Compound; Symmetry; System; Theory; Remark; Result; observed
rhombohedral As2Te3; -; Cd on the As site (Cd_As), 1 out of 14; r²SCAN+D3(BJ); -; "cell length a 4.048 Å; unit-cell edge length c 29.79 Å; avg. dopant–NN distance (6 neighbors) 3.002 Å; per-atom volume change ΔV/V_0 0.362 %"; -
Hf2ZrTi5N8; R3m; -; PBEsol; -; ΔE_f -1.88 eV per atom; -
Sc6MnAs2; P-62m; (10-10) surface, 6.2 Å film; HISS; -; work function 2.71 eV; -
corundum-type Ti2O3; -; -; r2SCAN; -; bulk elastic modulus 232 GPa; bulk modulus 208 GPa
In2Al2AsSb3; Pm; neutral As on the Al site (As_Al) (next to 1 As and 3 Sb), 32-atom simulation cell, with respect to the elemental phases; PBEsol; -; formation energy E_f 1.43 eV; -
Ti2Pt; I4/mmm; -; EAM (force field); -; "G_Hill 29.07 GPa; polycrystalline Young's modulus (Hill) 81.83 GPa; C11 154.7 GPa; C12 139.3 GPa; C13 148.9 GPa; C33 158.1 GPa"; -
Ag2GeS2Te; Imm2; (100)-oriented surface, d_slab = 4.1 Å; r2SCAN; -; theoretical E_g (direct) 1.672 eV; -
Sc2InN3; C2/c; (010)-oriented surface, d_slab = 9.6 Å; HISS; -; theoretical band gap 1.93 eV; -
Sc6Cu5Zn; Cmmm; (010) surface, 13.7 Å film; r²SCAN+D3(BJ); -; work function 3.63 eV; -
In2TeS; Cm; -; PET-OMAD-S+D3(BJ) (machine-learned potential); -; bulk elastic modulus 34 GPa; -
Y6ZnTe3S2; C2/m; P on the Te site (P_Te) (site 1 of 2), 1 out of 9; r2SCAN; -; "cell length a 7.157 Å; cell parameter along the b axis 12.40 Å; unit-cell edge length c 7.314 Å; avg. dopant–NN distance (6 neighbors) 2.885 Å; per-atom volume change ΔV/V_0 -1.367 %"; -
ScOCl; -; sheet; rSCAN; -; EA 3.97 eV; -
NbWRu2O8; Pmmm; neutral Ru monovacancy (V_Ru) (site 1 of 2), 36-atom supercell; LDA; -; DOS near E_F (about ±0.4 eV) 0.571 states/eV per atom; -
BaCu2Se2; P-3m1; -; LDA; -; theoretical band gap 0.33 eV; BaCu2Se2 (Pnma): band gap 1.63 eV (diffuse reflectance)
Pd5Au7; C2/m; (100)-oriented surface, d_slab = 6.4 Å; PBEsol; doubtful; DOS near E_F (about ±0.2 eV) 0.730 states/eV per atom; -
Sc3RuAg2; P4/mmm; neutral Sc monovacancy (V_Sc) (14-fold site), 24-atom simulation cell, with respect to the elemental phases; PBEsol; -; formation energy E_f 1.97 eV; -
In3SbSe2; I4/mmm; neutral In on the Sb site (In_Sb), 30-atom supercell; r²SCAN+SOC; -; DOS near E_F (about ±0.4 eV) 0.297 states/eV per atom; -
Ti4MnCo5; P4/mmm; -; PBEsol; without LO-TO splitting; maximum zone-center phonon frequency (no LO-TO splitting) 329 1/cm; -
Sr2Pt3AuSi4; P-4m2; neutral Pt on the Au site (Pt_Au), 40-atom supercell; r2SCAN; -; "average outward displacement of the defect's nearest neighbors -0.069 Å; maximum host-atom displacement 0.084 Å"; -
FeCoNiB3; Pm; -; HSE06; -; "DOS near E_F (about ±0.4 eV) 0.219 states/eV per atom; spin polarisation near the Fermi level -13.47 %; maximum local spin moment 2.134 μB"; -
FrCuCl3; C2/c; neutral Cu monovacancy (V_Cu), 30-atom simulation cell, with respect to the elemental phases; PBEsol; doubtful; formation energy E_f 2.10 eV; -
Hf2Nb2TiC5; R3m; Zr substituting for Ti, 1 in 4; PBEsol; -; DOS near E_F (about ±0.4 eV) 0.286 states/eV per atom; -
C11b Cr2Al; I4/mmm; Na on the Cr site (Na_Cr), 1 out of 18; LDA; doubtful: it includes the strain energy of another functional's geometry; substitution energy 3.76 eV; -
Cd4Hg3Te7; P1; neutral Cd on the Hg site (Cd_Hg) (site 3 of 3), 28-atom simulation cell, with respect to the elemental phases; vdW-DF2; -; formation energy E_f -0.99 eV; -